W2MoSe4Te2 [Cm, No. 8] was studied in r2SCAN+D3(BJ), where its ΔEf equals -0.48 eV atom⁻¹.

Within HSEsol, a Co3PtNi2(11-20) slab [P3m1, No. 156] (slab thickness = 5.1 Å) (remark: doubtful: the run may have ended in a false, metastable or unconverged electronic or spin state) is found to have a WF of 4.44 eV.

Within PBEsol+DMFT, a Li-for-Cu substitution (Li(Cu)) in Rh3Cu [I4/mmm, No. 139] (substitution level 1/8) is found to have a largest persistent d-electron local moment in the paramagnet of 0.134 μB and a maximum equal-time d-shell moment of 1.289 μB.

Within HSE06, Mn2Cr3AlSe8 [R-3m, No. 166] is found to have a calculated widest gap in the density of states around EF of 1.140 eV, a calculated electronic gap between occupied and empty levels of 1.140 eV and a largest atomic spin magnetic moment of 4.477 μB.

AgAlS2 [P3m1, No. 156] was studied in r2SCAN+D3(BJ)-ATM, where its calculated widest gap in the density of states around EF equals 2.355 eV and its calculated electronic gap between occupied and empty levels equals 2.355 eV. As measured, AgAlS2 (I-42d) has a band gap of 3.19 eV (the energy of the direct band-edge exciton, at 300 K, by thermoreflectance spectroscopy, on a single crystal).

A Hg-for-Al substitution (Hg(Al)) in MnAl [Pm-3m, No. 221] (substitution level 1/16) was studied in WC, where its density of states within about 0.4 eV of the Fermi energy equals 0.965 states/eV per atom, its DOS spin polarization near EF equals -67.03 %, its total spin magnetic moment of the cell equals 30.93 μB and its largest atomic spin magnetic moment equals 1.971 μB.

The (100) surface of CoPt3Ni2 [C2/m] (12.9 Å film) was studied in PBEsol+DMFT, where its largest persistent d-electron local moment in the paramagnet equals 1.462 μB, its maximum equal-time d-shell moment equals 1.867 μB and its effective mass enhancement equals 2.581.

A Hf-for-Nb substitution (Hf(Nb)) in TaNbMo6 [P4/mmm, No. 123] (substitution level 1/4) was studied in r2SCAN+rVV10, where its density of states within about 0.4 eV of the Fermi energy equals 0.519 states/eV per atom.